- Sn5C3Ge2 [R3m]: PBEsol enthalpy of formation 0.6 eV per atom
- tetragonal sodium niobate [P4/mbm]: RPBE (remark: doubtful: it includes the strain energy of another functional's geometry) energy relative to the Pm-3m phase 5.05 meV atom⁻¹
- skutterudite cobalt triantimonide: r²SCAN lattice parameter a 9.051 Å, ρ 7.601 g/cm^3, mean nearest-neighbour distance 2.525 Å, min. Sb–1NN distance 2.525 Å, first-shell Sb bond distance (max.) 2.525 Å; vs lab value: a = 9.03 Å (skutterudite, powder, pristine, never compressed), density 7.64 g/cm³ (skutterudite, 298 K, X-ray density)
- marcasite-type iron diselenide: r²SCAN (remark: doubtful) atomic volume 16 Å3/atom; vs lab value: volume 16.58 Å³/atom (diffraction)
- Fe2CoNi2 [R-3m]: PBEsol enthalpy of formation 0.0 eV per atom
- Ga2CO [R-3m]: TPSS density of electronic states g(E) within roughly 0.2 eV on either side of the Fermi level 0.130 states/eV per atom
- iron(II) oxide [R-3m]: PBEsol density of electronic states g(E) within roughly 0.4 eV on either side of the Fermi level 0.648 states/eV per atom, max. Γ phonon freq. (computed cell) 423.8 cm-1, max. atomic spin moment m_s 3.330 Bohr magnetons; vs lab value: FeO (Fm-3m): ordered moment 4.03 μB (for Fe, for the composition Fe₀.₉₉O, at 8 K, by neutron diffraction, on a powder)
- lutetium nickel borocarbide [I4/mmm], +1.5% biaxial strain in the (001) plane: CHGNet 0.3.0 (machine-learned potential) total energy per atom referenced to zero strain 2.539 meV atom⁻¹, average in-plane normal stress (+ tensile, − compressive) 2.516 GPa
- Na3Li3CdBr8 [C2/m], +1.5% biaxial strain in the (100) plane: PBEsol conduction-band effective mass 0.38 mₑ
- HfZr2NbO8 [Pmm2], -3% uniaxial strain along [100]: PBEsol atomic volume 11 Å3/atom
- In3GaSe4 [I-42m], on the lattice of In3GaTe4: PET-MAD-S 1.6 (machine-learned potential) (remark: without LO-TO splitting) highest optical phonon frequency at Γ 233 cm-1
- IrCu3 [Cmmm]: MACE-MPA-0 (machine-learned potential) enthalpy of formation 0.1 eV per atom